{"formula": "GaAlP2", "sg": "C2", "case": "Pb substituting for Ga (site 3 of 3), 1 in 9", "xc": "GGA-PBEsol", "ΔE_sub [eV]": 2.17}
{"formula": "Ga3Al2NP4", "case": "film, in (010) orientation,, about 8 Å thick, orientation given in the ordered crystal's axes, with arsenic in place of the outermost phosphorus", "xc": "r2SCAN meta-GGA", "VBM depth below vacuum [eV]": 5.64}
{"formula": "AlGeTe3", "sg": "P-31m, trigonal", "xc": "PBEsol+D3(BJ)", "mh* (harmonic average over directions) [m0]": 0.316}
{"formula": "CuPS", "sg": "Pnma, orthorhombic", "case": "(010) face, t_film = 3.5 Å", "xc": "r2SCAN meta-GGA", "calculated band gap [eV]": 1.32}
{"formula": "CaScPt2Ga2", "sg": "P-3m1, trigonal", "case": "(11-20) face, t_film = 8.7 Å", "xc": "r2SCAN meta-GGA", "surface energy σ [J m-2]": 1.40}
{"formula": "Zr2AlN", "sg": "R-3m, rhombohedral", "case": "(11-20) face, t_film = 4.8 Å", "xc": "optB88-vdW", "remark": "doubtful: it includes the strain energy of another functional's geometry", "surface energy σ [J m-2]": 2.01}
{"formula": "Zr8CO3", "sg": "C2/m", "case": "neutral Zr vacancy (site 1 of 3), 36-atom cell, from the pure elements", "xc": "HSE06 hybrid DFT", "remark": "doubtful: it includes the strain energy of another functional's geometry", "ΔEf [eV]": 3.78}
{"formula": "W2V2S5Se3", "sg": "P3m1, trigonal", "case": "Al substitutional on W (site 2 of 2), 1 out of 6", "xc": "GAM", "mean density of states in a window of roughly ±0.4 eV centred on EF [states/eV per atom]": 0.356, "degree of spin polarisation around EF [%]": -5.08, "total magnetic moment per cell [μ_B]": 5.902, "largest atomic spin magnetic moment [μ_B]": 1.244}
{"formula": "InSbTe3", "sg": "Pnma, orthorhombic", "case": "two-dimensional (2D) nanosheet, 2 monolayers", "xc": "r²SCAN+rVV10+SOC", "EA [eV]": 4.45}
{"formula": "CoNi2Sn4", "sg": "C2/m, monoclinic", "case": "(110) face, t_film = 7.6 Å", "xc": "r²SCAN+rVV10", "E_vac − EF [eV]": 4.60}
{"formula": "Mo3Pd2N", "sg": "P4_132, cubic", "case": "(001) face, t_film = 8.5 Å", "xc": "r2SCAN meta-GGA", "⟨dNN⟩ [Å]": 2.223, "separation of the film's two opposite outermost atomic planes [Å]": 7.863, "closest atom–atom distance [Å]": 1.920}
{"formula": "Y2Ni4CuAs3", "sg": "P-4m2", "case": "neutral As vacancy (4-fold site), 30-atom cell, from the pure elements", "xc": "r2SCAN meta-GGA", "ΔEf [eV]": 3.64}
{"formula": "Ti5Se8", "sg": "C2/m, monoclinic", "case": "Br substitutional on Se (site 3 of 3), 1 out of 16", "xc": "optB88-vdW", "ΔE_sub [eV]": -0.02}
{"formula": "ZrSbSe", "sg": "C2/m, monoclinic", "case": "Pb substitutional on Sb, 1 out of 10", "xc": "v2-sregTM", "mean density of states in a window of roughly ±0.4 eV centred on EF [states/eV per atom]": 0.231}
{"formula": "HfZr2C3", "sg": "P-3m1, trigonal", "case": "(10-10) face, t_film = 11.4 Å", "xc": "r2SCAN meta-GGA", "surface energy σ [J m-2]": 3.93}
{"formula": "YMn2O6", "sg": "P-31m", "case": "Zn substituting for Mn, 1 in 6", "xc": "r2SCAN meta-GGA", "mean density of states in a window of roughly ±0.4 eV centred on EF [states/eV per atom]": 0.449, "degree of spin polarisation around EF [%]": 96.61, "total magnetic moment per cell [μ_B]": 10, "largest atomic spin magnetic moment [μ_B]": 2.386}
{"formula": "AgAuGa2Se4", "sg": "I-4, tetragonal", "case": "Sn substitutional on Ga (site 2 of 2), 12.5% Sn-doped", "xc": "optB88-vdW", "calculated HOMO-LUMO gap [eV]": 0.000}
{"formula": "SrCuBiSe3", "sg": "P21/m", "case": "(010) surface, 6.1 Å film", "xc": "HSE06 hybrid DFT", "EA [eV]": 3.51}
{"formula": "cuprous aluminum tetrabromide", "sg": "P-42c, tetragonal", "case": "Sn substitutional on Al, 1 out of 4", "xc": "HSE06 hybrid DFT", "calculated maximum gap around the Fermi energy [eV]": 2.698, "calculated HOMO-LUMO gap [eV]": 0.000, "lab value": "undoped CuAlBr4 (P-42c): optical gap 4.39 eV (powder, diffuse reflectance onset)"}
{"formula": "Y2RuF2", "sg": "I4/mmm, tetragonal", "case": "(100) face, t_film = 7.0 Å", "xc": "BEEF-vdW", "remark": "doubtful", "E_vac − EF [eV]": 3.59}
{"formula": "La2Pd4InAl", "sg": "P-3m1, trigonal", "case": "(10-10) face, t_film = 11.7 Å", "xc": "HSE06 hybrid DFT", "remark": "doubtful", "mean density of states in a window of roughly ±0.2 eV centred on EF [states/eV per atom]": 0.472}
{"formula": "strontium zincate", "sg": "P3_121, trigonal", "case": "neutral Zn self-interstitial, supercell size: 36 atoms, reference: pure elements", "xc": "HSE06 hybrid DFT", "remark": "doubtful: it includes the strain energy of another functional's geometry", "ΔEf [eV]": 2.78}
{"formula": "Mg2Pb3S4Se", "sg": "C2/m, monoclinic", "case": "neutral Mg-on-Pb antisite defect (next to 3 S and 3 Se), 30-atom supercell", "xc": "MS2", "calculated maximum gap around the Fermi energy [eV]": 1.301, "calculated HOMO-LUMO gap [eV]": 1.301}
{"formula": "AlB2-type TaB2", "sg": "P6/mmm", "case": "Br substituting for B, 1 in 16", "xc": "SG4", "mean density of states in a window of roughly ±0.4 eV centred on EF [states/eV per atom]": 0.296}
{"formula": "FePtPdNi", "sg": "I-4m2, tetragonal", "case": "(100) face, t_film = 7.6 Å", "xc": "r2SCAN meta-GGA", "mean density of states in a window of roughly ±0.2 eV centred on EF [states/eV per atom]": 0.832, "degree of spin polarisation around EF [%]": -65.58, "largest atomic spin magnetic moment [μ_B]": 3.426}
{"formula": "Pt5Ag6", "sg": "C2/m, monoclinic", "case": "(001) face, t_film = 13.3 Å", "xc": "HSE12", "mean density of states in a window of roughly ±0.2 eV centred on EF [states/eV per atom]": 0.337}
{"formula": "NaCdAs", "sg": "Pnma, orthorhombic", "case": "(001) face, t_film = 12.0 Å", "xc": "GGA-PBEsol", "surface energy σ [J m-2]": 0.51}
{"formula": "Hf3Ta2Ge3", "sg": "P63/mcm", "case": "neutral Ta vacancy, 32-atom cell", "xc": "r2SCAN meta-GGA", "mean outward relaxation of the nearest neighbours around the defect [Å]": -0.046, "displacement d_max of the most displaced host atom [Å]": 0.070}
{"formula": "Mg2SnZnO4", "sg": "Pmm2, orthorhombic", "case": "Cu substitutional on Zn, 1 out of 4", "xc": "r²SCAN+D3(BJ)-ATM", "total magnetic moment per cell [μ_B]": 1, "largest atomic spin magnetic moment [μ_B]": 0.516}
{"formula": "Cr4Ga", "sg": "I4/m, tetragonal", "xc": "DFT-LDA", "mean density of states in a window of roughly ±0.2 eV centred on EF [states/eV per atom]": 0.720}
{"formula": "RbBeCl3", "sg": "Cmc2_1, orthorhombic", "case": "(010) face, t_film = 13.7 Å", "xc": "MS2", "calculated direct gap Eg,dir [eV]": 5.777}
{"formula": "HfNbMo2N4", "sg": "P3m1, trigonal", "case": "neutral Nb-on-Hf antisite defect, supercell size: 32 atoms, reference: pure elements", "xc": "MS-PBEl", "remark": "doubtful: it includes the strain energy of another functional's geometry", "ΔEf [eV]": 0.86}